DFT results

PBEsol gives Sr2MnFeO6 in P4/mmm (+0.75% shear strain between [110] and [001]) a magnetization M of 0.66 μB/atom.
PBEsol predicts that the Ti-V-Mn-Fe compound TiVMnFe in P4mm (at 2.5 GPa) has a volume change of -1.044 %.
PBEsol predicts that the vanadium tantalum carbide VTaC$_{2}$ in I4$_{1}$/amd (-1% axial strain in the [100] direction) has a density of states within about 0.2 eV of the Fermi energy of 0.489 states/eV per atom, a total energy per atom referenced to zero strain of 2.273 meV/atom and a uniaxial normal stress (compression negative) of -7.354 GPa.
LDA gives lanthanum zinc titanate (La$_{2}$ZnTiO$_{6}$) in R-3 ((0001)-plane biaxial strain: -2%) a computed E$_{gap}$ of 3.00 eV. When unstrained La2ZnTiO6 (P21/c) is measured, the band gap is 3.9 eV (powder, diffuse reflectance).
PBEsol gives Sr$_{2}$HfSiO$_{6}$ in P4/mmm (at 5 GPa) a cell volume per atom of 11.6 A^3/atom.
GW (G0W0@PBE) gives ordered MoS$_{1.5}$Te$_{0.5}$ in P3m1 (-0.75% axial strain in the [0001] direction) a computed E$_{gap}$ of 0.71 eV.
PET-OMAD-S (machine-learned potential) gives R8 germanium in R-3 ((0001)-plane biaxial strain: +3%) a total energy per atom referenced to zero strain of 12.70 meV/atom and an avg. in-plane stress (+ = tension) of 3.046 GPa.
PBEsol predicts that ordered PbS$_{0.5}$Te$_{0.5}$ in R-3m has an elastic stiffness coefficient c$_{33}$ of 71.97 GPa, an elastic stiffness coefficient c$_{44}$ of 47.36 GPa, a ν$_{VRH}$ of 0.263, a polycrystalline longitudinal sound velocity of 3.337 km s⁻¹, a polycrystalline shear wave velocity of 1.891 km s⁻¹ and a Θ$_{D}$ (elastic) of 203.1 K.